1. cubic Ag3Pt [Pm-3m, No. 221], constrained to the Ag3In lattice: PBE average band velocity magnitude at EF 8.521 10⁵ m/s, direction-averaged ωp 6.237 eV, bulk resistivity × MFP, directional mean 12.30 10⁻¹⁶ Ω m²
2. CsCl-type AgCd: AM05 (remark: doubtful) average band velocity magnitude at EF 14.45 10⁵ m/s
3. alpha-zirconium, (10-10)-plane biaxial strain: +3%: PW91+SOC (remark: doubtful) average band velocity magnitude at EF 2.817 10⁵ m/s
4. HgSb3 [I4/mmm]: PBE average band velocity magnitude at EF 9.975 10⁵ m/s
5. tetragonal NiAg3 [P4/mmm, No. 123]: WC average band velocity magnitude at EF 5.440 10⁵ m/s
6. L21 Co2FeAl: WC average band velocity magnitude at EF 6.146 10⁵ m/s, largest local spin magnetic moment μ_spin 2.705 μ_B; vs measured: CoFe0.5Al0.5 (Pm-3m): ordered moment 2.68 μB (film, 10 nm, for Fe, 300 K, XMCD sum rules)
7. L12 Ag3In [Pm-3m, No. 221]: PBE average band velocity magnitude at EF 11.82 10⁵ m/s, isotropic shear modulus μ (Hill approximation) 20.59 GPa, modulus of elasticity (Hill average) 56.91 GPa, single-crystal elastic constant C11 92.45 GPa, single-crystal elastic constant C12 74.09 GPa, single-crystal elastic constant C44 35.05 GPa; vs measured: Ag3In (alloy, P63/mmc): Young's modulus 82.3 GPa (303 K, nanoindentation)
8. B2 RuAl [Pm-3m]: LDA (remark: doubtful) average band velocity magnitude at EF 5.828 10⁵ m/s
9. CuGaAsCl [R3m]: PBE+D3(BJ) (remark: doubtful) average band velocity magnitude at EF 5.998 10⁵ m/s
10. orthorhombic PbSiCSn [Pmm2, No. 25], constrained to the GeSiCSn lattice: PBEsol (remark: doubtful) average band velocity magnitude at EF 8.586 10⁵ m/s
11. InNaSe [P4/mmm]: WC average band velocity magnitude at EF 6.529 10⁵ m/s
12. hexagonal HfTiN2 [P-6m2, No. 187], (11-20)-plane biaxial strain: -3%: PBE (remark: doubtful) average band velocity magnitude at EF 4.478 10⁵ m/s
13. InAlNSb [R3m], on the lattice of InGaNSb: PBE (remark: doubtful) average band velocity magnitude at EF 4.448 10⁵ m/s, direction-averaged ωp 2.941 eV, free-carrier plasma energy in the ab plane 3.293 eV, c-axis resistivity scaling figure of merit (ρ0λ) 63.32 10⁻¹⁶ Ω m²
14. hexagonal MnTe (manganese(II) telluride) [P63/mmc, No. 194], (0001)-plane biaxial strain: +1%: AM05 average band velocity magnitude at EF 3.239 10⁵ m/s, largest local spin magnetic moment μ_spin 3.747 μ_B, strain energy per atom 0.781 meV per atom, mean biaxial stress (tension positive) 0.688 GPa; vs measured: MnTe (P63/mmc): ordered moment 4.62 μB (for Mn, at 2 K, by neutron diffraction, on a single crystal)
15. hexagonal SnSe (tin(II) selenide) [P63/mmc, No. 194]: LDA average band velocity magnitude at EF 6.942 10⁵ m/s
16. hexagonal TaN (tantalum mononitride) [P63mc, No. 186]: PBE (remark: doubtful) average band velocity magnitude at EF 2.876 10⁵ m/s
17. monoclinic AuSbSe2 [C2/m, No. 12]: RPBE+D3 (remark: doubtful) average band velocity magnitude at EF 8.682 10⁵ m/s
18. trigonal PdAu2Bi [P3m1, No. 156], 8 GPa: LDA (remark: doubtful) average band velocity magnitude at EF 7.952 10⁵ m/s
19. tetragonal IrRh2Al [P4/mmm, No. 123]: PBEsol average band velocity magnitude at EF 3.702 10⁵ m/s, isotropic shear modulus μ (Hill approximation) 131.6 GPa, modulus of elasticity (Hill average) 338.2 GPa, single-crystal elastic constant C11 488.7 GPa, single-crystal elastic constant C12 121.0 GPa, single-crystal elastic constant C13 200.6 GPa
20. ZnSe [Fm-3m]: r2SCAN average band velocity magnitude at EF 4.433 10⁵ m/s
21. cubic YNb [Pm-3m, No. 221]: PBEsol average band velocity magnitude at EF 3.650 10⁵ m/s, total-energy difference E − E_P-6m2 101.4 meV per atom
22. L12 MnNi3 [Pm-3m]: TPSS (remark: doubtful) average band velocity magnitude at EF 2.716 10⁵ m/s
23. trigonal RhCu2 [P-3m1, No. 164]: vdW-DF-cx (remark: doubtful) average band velocity magnitude at EF 3.745 10⁵ m/s
24. rhombohedral PdAu [R-3m, No. 166], uniaxial strain ∥ [1-100]: -1.2%: PBE average band velocity magnitude at EF 4.988 10⁵ m/s, strain energy per atom 0.680 meV per atom, σ (uniaxial, tension positive) -1.196 GPa